Simulation summary

| Compound | Space group | System | measured | Functional | Remark | Volume [Å3/atom] |
|---|---|---|---|---|---|---|
| Al4NP2As | P3m1 | - | - | SG4 | - | 18.1 |
| W3C | Pnma | - | - | HISS | - | 12.8 |
| Cu2ZnCdGa2S6 | P1 | - | - | PBEsol | - | 19.4 |
| cubic MnCuCoAl | F4̄3m, #216 | - | - | HSE12s | - | 13.7 |
| Pd2NiSn4 | C2/m | - | - | r2SCAN | - | 20.2 |
| monoclinic CoIrNi₂Cu₂ | C2/m, #12 | - | - | PBEsol | - | 11.5 |
| α-CF4 | C2/c | - | volume 13.28 Å³/atom (diffraction) | HSE06+D3 | doubtful: two programs disagree under rVV10 | 13.4 |
| rocksalt cadmium sulfide | - | +1.2% equibiaxial strain in (111) | unstrained CdS (F-43m): volume 24.81 Å³/atom (diffraction) | PBEsol | - | 19.9 |
| monoclinic MgMn₂O₃ | C2/m, #12 | - | - | PBEsol | - | 10.2 |
| monoclinic Nb₄Ir₃Pt | P2/m, #10 | under 7.5 GPa | - | SG4 | - | 15.2 |
| orthorhombic ordered LaCuAl₀.₅In₀.₅Ga₂ | Pmm2, #25 | -1.5% equibiaxial strain in (100) | - | MACE-MPA-0 (machine-learned potential) | - | 19.9 |
| Sr2IrPt | R3m | - | - | PET-OMat-S (machine-learned potential) | - | 34.6 |